DFT results

At the PBEsol level, B3LaO6 in C2, No. 5 shows a mean atomic volume of 10.9 Å3/atom. Measurements on B3LaO6 (C2/c) find a volume of 10.60 Å³/atom (diffraction).
According to LDA, NbWCr2N2 in P4/nmm has a mean atomic volume of 10.6 Å3/atom.
At the GFN1-xTB (tight binding) level, AlGa3P4 in Pmm2, No. 25 shows a mean atomic volume of 22.2 Å3/atom.
According to PBEsol, rhombohedral Sb in R-3m, No. 166 has a mean atomic volume of 29.9 Å3/atom. As measured, it has a volume of 29.99 Å³/atom (78 K, diffraction).